Simulation summary

Within WC, the hexagonal Ag3Cd (0001) surface (P6_3/mmc, #194) (7.1 Å film) (remark: doubtful: it includes the strain energy of another functional's geometry) is found to have a surface energy of 0.90 J/m².

Within MACE-MPA-0 (machine-learned potential), the neutral N_i defect in L12 ScPt3 (Pm-3m, #221) (32-atom cell, Pt-rich) is found to have a formation energy of 2.22 eV.

A (11-20) film of InAlN2 (about 8 Å thick (on the ordered crystal's own axes), with Ga for the outermost In) was studied in DFT-PBE, where its ionization potential equals 5.49 eV.

Within DFT-PBE, the Se_Br defect (site 1 of 2) in trigonal Li3Cl2Br (P3m1, #156) (25% Se) (remark: doubtful: the moment doesn't fit the electron count, so bands are partly filled on this k-mesh) is found to have a net spin moment of the cell of 0.556 μB and a largest spin moment on one atom of 0.233 μB.

ZrSnO4 (Pmma) was studied in DFT-r2SCAN, where its static dielectric constant equals 6.9.

The Si_B defect in hexagonal BaInBO3F2 (P-62c, #190) (1 in 6) was studied in DFT-PBEsol, where its lattice constant a equals 5.075 Å, its lattice constant c equals 9.651 Å, its mean distance from the doped site to its 3 nearest neighbours equals 1.604 Å and its change in volume per atom equals 2.533 %.

Within MACE-MPA-0 (machine-learned potential), MgZnO2 (Pmc21) is found to have a formation energy of -2.18 eV per atom.

AlSb was studied in DFT-PBEsol, where its longitudinal speed of sound in a polycrystal equals 4.683 km/s, its transverse speed of sound in a polycrystal equals 2.615 km/s and its elastic Debye temperature equals 281.0 K. When AlSb (F-43m) is measured, the longitudinal speed of sound is 4.85 km/s (298 K), the transverse speed of sound is 2.84 km/s and the Debye temperature is 292 K (referred to 0 K).

A free-standing 2D crystal of rhombohedral Sn3SSe5 (R3, #146) (1 layer) was studied in DFT (LDA), where its hole mass (harmonic mean over directions) equals 0.377 m_e.

Within DFT-PBEsol, the (11-20) surface of LaCuO3 (R-3c) (8.2 Å film) is found to have a work function of 6.09 eV.

hexagonal Ta2VN3 (P-62m, #189) was studied in DFT-PBEsol, where its lattice constant a equals 5.077 Å, its lattice constant c equals 2.861 Å, its density equals 11.83 g/cm³, its mean distance to the nearest neighbour equals 1.992 Å and its shortest distance between two atoms equals 1.918 Å.

the orthorhombic NiGe (100) surface (5.3 Å film) was studied in DFT-PBE, where its density of states within about 0.2 eV of the Fermi level equals 0.519 states/eV per atom.

Bi2Sb2Se3S3 (Cm) was studied in PBE+D3(BJ), where its volume equals 25.8 Å³ per atom.

Within SevenNet-l3i5+D3(BJ) (machine-learned potential), trigonal ordered HfSe0.25S1.75 (P3m1, #156) is found to have a bulk modulus of 42 GPa.

Sn3PtSe8 (R-3m) was studied in DFT-PBE (remark: doubtful: it includes the strain energy of another functional's geometry), where its formation energy equals -0.35 eV per atom.

Within SevenNet-0+D3(BJ) (machine-learned potential), a free-standing 2D crystal of orthorhombic HgSO4 (Pmn2_1, #31) (1 layer) is found to have a formation energy of -1.04 eV per atom.

Within DFT-PBE, the neutral Vac_Zn defect in cubic RbZnF3 (35-atom cell) is found to have a net spin moment of the cell of 1.999 μB and a largest spin moment on one atom of 0.105 μB.

The (100) surface of MnP-type PdSi (Pnma) (11.1 Å film) was studied in DFT-PBEsol, where its mean distance to the nearest neighbour equals 2.408 Å, its distance between the film's outermost nuclei equals 10.02 Å and its shortest distance between two atoms equals 2.361 Å.

The In_Pd defect in tetragonal IrPdGe (P4/nmm, #129) (1 in 8) was studied in DFT-PBE, where its substitution energy equals -0.36 eV.

the trigonal ordered Sc0.5In0.5N (11-20) surface (P3m1, #156) (8.9 Å film) was studied in B3LYP+D3(BJ)-ATM, where its theoretical band gap equals 2.56 eV.

Within DFT-PBEsol, orthorhombic LiAl5O8 (Pmna, #53) is found to have a formation energy of -3.01 eV per atom.

Within PET-OMat-S (machine-learned potential), the bcc Fe (001) surface (Im-3m, #229) (8.5 Å film) is found to have a surface energy of 2.67 J/m². Experiment gives Fe (Im-3m) a mean surface energy of 2 J/m² (rounded value).

The neutral Vac_Se defect in triclinic ordered PbS0.5Se0.25Te0.25 (P-1, #2) (32-atom cell) was studied in HSE06@PBE, where its theoretical widest gap near the Fermi level equals 0.453 eV and its theoretical gap between filled and empty levels equals 0.453 eV.

the cubic Cs2SeBr6 (111) surface (Fm-3m, #225) (18.5 Å film) was studied in DFT-r2SCAN, where its electron affinity equals 4.25 eV.

the rhombohedral ordered AlAs0.5Sb0.5 (11-20) surface (R3m, #160) (8.4 Å film) was studied in DFT-PBEsol, where its theoretical smallest direct gap equals 1.189 eV.

Within DFT-PBE, monoclinic ordered Zn0.25Cd0.75S0.375Se0.625 (Cm, #8) is found to have a volume of 26.8 Å³ per atom.

the Au (111) surface (21.2 Å film) was studied in DFT-PBEsol, where its surface energy equals 0.99 J/m². In the lab, Au (Fm-3m) shows a mean surface energy of 1.41 J/m² (near melting point).

Within DFT (LDA), the neutral Li_i defect in trigonal ordered W0.5Mo0.5SeTe (P3m1, #156) (24-atom cell, from the pure elements) (remark: doubtful: it includes the strain energy of another functional's geometry) is found to have a formation energy of -0.23 eV.

Within DFT-PBE, the tetragonal Sr2AgO4 (001) surface (I4/mmm, #139) (18.7 Å film) (remark: doubtful) is found to have a surface energy of 0.68 J/m².

Within DFT-PBE, the trigonal Si2CGe (11-20) surface (P3m1, #156) (5.2 Å film) is found to have a surface energy of 0.53 J/m².

the rock-salt SnSe (110) surface (10.5 Å film) was studied in DFT-PBEsol, where its mean distance to the nearest neighbour equals 2.863 Å, its distance between the film's outermost nuclei equals 8.147 Å and its shortest distance between two atoms equals 2.829 Å.

Within PET-OMat-S (machine-learned potential), monoclinic NiFe (C2/m, #12) is found to have a volume of 11.3 Å³ per atom. Measurements on NiFe (P4/mmm) find a volume of 11.49 Å³/atom (diffraction).